Simulation summary

CsCl-type LaTl | DFT (PBEsol) | volume: 30.1 Å³/atom; vs observed: volume 30.49 Å³/atom (diffraction)
HgCd3S4 in Amm2 | vdW-DF3-opt1 | volume: 25.3 Å³/atom